Computed values

According to DFT (PBEsol), NbDyS₄ [I4̄m2] has a density of states within about 0.2 eV of the Fermi energy of 1.715 states/eV per atom, a spin polarization near the Fermi level of -94.90 % and a maximum spin magnetic moment on a single atom of 4.786 μ_B.
At the DFT (PBEsol) level, SiWO₅ [Amm2] shows a density of states within about 0.2 eV of the Fermi energy of 0.146 states/eV per atom.
At the DFT (LDA) level, ordered Sn₀.₂₅Si₀.₇₅ [P3m1] (on the lattice of GeSi3) shows a density of states within about 0.2 eV of the Fermi energy of 0.122 states/eV per atom.
According to PBE+D3, BaSrHgBi2 [P3m1] (remark: doubtful) has a density of states within about 0.2 eV of the Fermi energy of 0.160 states/eV per atom.
According to DFT (PBE), SnAu₂Ag [Pmm2] (on the lattice of AgCu2Sn) has a density of states within about 0.2 eV of the Fermi energy of 0.241 states/eV per atom.
At the optB86b-vdW level, Ni₃PtGe₄ [Pm] shows a density of states within about 0.2 eV of the Fermi energy of 0.313 states/eV per atom.
At the DFT (PBEsol) level, PrAu2Cd [Fm-3m] (+2.25% biaxial strain in the (001) plane, other dimensions held) (remark: not the ground state) shows a density of states within about 0.2 eV of the Fermi energy of 2.671 states/eV per atom, a mean Fermi speed of 1.378 10⁵ m/s, a spin polarization near the Fermi level of 75.51 %, a maximum spin magnetic moment on a single atom of 2.009 μ_B, an E(ε) − E(0) of 9.413 meV/atom and a mean in-plane normal stress in the tension-positive convention of 3.629 GPa.
According to DFT (PBE), Pd₃Co₃Fe₂ [P4̄m2] has a density of states within about 0.2 eV of the Fermi energy of 0.723 states/eV per atom, a spin polarization near the Fermi level of -62.67 % and a maximum spin magnetic moment on a single atom of 3.007 μ_B.
According to rSCAN, AgZnPt₂ [P4/mmm] (-1% biaxial strain in the (001) plane) (remark: doubtful) has a density of states within about 0.2 eV of the Fermi energy of 0.439 states/eV per atom and a mean Fermi speed of 6.069 10⁵ m/s.
According to rev-vdW-DF2, Si₂C₃ [R3m] (at 6 GPa) has a density of states within about 0.2 eV of the Fermi energy of 0.214 states/eV per atom.
At the DFT (PBE) level, Fe₆Ru [C2/m] shows a density of states within about 0.2 eV of the Fermi energy of 0.931 states/eV per atom, a spin polarization near the Fermi level of 29.63 % and a maximum spin magnetic moment on a single atom of 2.405 μ_B.
At the RPBE level, Nb (niobium) shows a density of states within about 0.2 eV of the Fermi energy of 1.567 states/eV per atom, a mean Fermi speed of 5.419 10⁵ m/s, an arithmetic mean of the Voigt and Reuss shear moduli of 27.21 GPa, an E_VRH of 77.40 GPa, an elastic modulus C11 of 236.7 GPa and an elastic modulus C12 of 130.1 GPa. As measured, it has a shear modulus of 39 GPa (bcc), a Young's modulus of 105 GPa (293 K, isotropic aggregate), a C11 of 246 GPa (single crystal, 300 K) and a C12 of 134.5 GPa (bcc, single crystal, 300 K, adiabatic).
According to DFT (PBEsol), TaTe₂ (tantalum ditelluride) [P6₃/mmc] has a density of states within about 0.2 eV of the Fermi energy of 0.745 states/eV per atom.
According to DFT (LDA), SnVSe₄ [P2/m] (+1.2% uniaxial strain along [001]) has a density of states within about 0.2 eV of the Fermi energy of 0.577 states/eV per atom, a spin polarization near the Fermi level of 21.23 % and a maximum spin magnetic moment on a single atom of 0.653 μ_B.
At the DFT (PBE) level, VNb₂N₃ [Cm] shows a density of states within about 0.2 eV of the Fermi energy of 0.152 states/eV per atom.
At the optB88-vdW level, Fe₂LuO₄ [R3̄m] (no spin) shows a density of states within about 0.2 eV of the Fermi energy of 0.899 states/eV per atom.
According to RPBE, SnRuSr₂O₆ [Fm3̄m] has a density of states within about 0.2 eV of the Fermi energy of 0.407 states/eV per atom, a spin polarization near the Fermi level of -94.94 % and a maximum spin magnetic moment on a single atom of 1.316 μ_B.
According to DFT (PBEsol), TiN (titanium nitride) has a density of states within about 0.2 eV of the Fermi energy of 0.404 states/eV per atom and a mean Fermi speed of 7.320 10⁵ m/s.
According to DFT (PBEsol), Eu₃SrO₄ [Pm3̄m] (on the lattice of BaEu3O4) has a density of states within about 0.2 eV of the Fermi energy of 0.531 states/eV per atom, a spin polarization near the Fermi level of 88.87 % and a maximum spin magnetic moment on a single atom of 6.731 μ_B.
According to revTPSS, Hf₅C₄N [R3̄m] has a density of states within about 0.2 eV of the Fermi energy of 0.149 states/eV per atom.
According to DFT (PBEsol), CoLa₂SiO₆ [P4/mmm] has a density of states within about 0.2 eV of the Fermi energy of 0.240 states/eV per atom and a spin polarization near the Fermi level of -71.81 %.
At the TPSS level, Ta₂CN [C2/m] shows a density of states within about 0.2 eV of the Fermi energy of 0.305 states/eV per atom.
At the rev-vdW-DF2 level, Zn₂Th [P6/mmm] (+3.6% shear strain between [1-100] and [11-20]) shows a density of states within about 0.2 eV of the Fermi energy of 1.095 states/eV per atom and a mean Fermi speed of 3.302 10⁵ m/s.
At the DFT (PBE) level, a 2D slab of ZrCl (zirconium monochloride) (+0.8% biaxial strain in its plane) (remark: doubtful) shows a density of states within about 0.2 eV of the Fermi energy of 0.229 states/eV per atom.